Calculated properties

According to LDA, MgC2 in P42/mnm (+1.6% biaxial strain in the (001) plane) has a volume of 12.5 Å³ per atom.
According to PET-OMat-S (machine-learned potential), Al₂CuTiIr₂ in P4mm has a volume of 14.4 Å³ per atom.
At the PET-MAD-S 1.6 (machine-learned potential) level, ZnBe₂SSe₂ in Cmc2₁ shows a volume of 17.9 Å³ per atom.
At the PET-OMAD-S (machine-learned potential) level, BaNb5O8 in P4/m (-0.75% biaxial strain in the (001) plane) shows a volume of 12.6 Å³ per atom.
At the PBEsol level, Pd₁₂Hf₂TiSc in I4/mmm (-1.5% uniaxial strain parallel to [100]) shows a volume of 15.0 Å³ per atom.
According to HSE06, Rh10HfGe5 in Pm has a volume of 14.2 Å³ per atom.
According to BEEF-vdW, ZrSc₂Mg in P4/mmm has a volume of 23.6 Å³ per atom.
According to PBEsol, Nb4Zn in Fmmm has a volume of 16.8 Å³ per atom.
At the PBEsol level, β-brass (ZnCu) in Pm-3m (+1.5% biaxial strain parallel to (111)) shows a volume of 12.6 Å³ per atom. Measurements on unstrained ZnCu (Pm-3m) find a volume of 12.77 Å³/atom (diffraction).
At the rev-vdW-DF2 level, NbTi2SSe5 in P3m1 shows a volume of 21.2 Å³ per atom.
At the HSE06 level, FeLuNO in P4/mmm shows a volume of 12.1 Å³ per atom.
At the PET-MAD-S 1.6 (machine-learned potential) level, PbGe4O9 in C2 (+1.2% uniaxial strain along [100]) shows a volume of 12.8 Å³ per atom. In experiments on unstrained PbGe4O9 (C2), the volume is 12.59 Å³/atom (diffraction).
According to HSE06, CuTaSi in P6₃/mmc has a volume of 14.1 Å³ per atom.
According to rVV10, W₃NbS₄Se₄ in Imm2 (+3% uniaxial strain parallel to [001]) has a volume of 20.7 Å³ per atom.
According to r2SCAN+D3(BJ), Zr₄S₂Se₅Te in P3m1 (+0.75% biaxial strain parallel to (0001)) has a volume of 25.7 Å³ per atom.
At the LDA level, NbPbNO₂ in P4/mmm shows a volume of 12.9 Å³ per atom.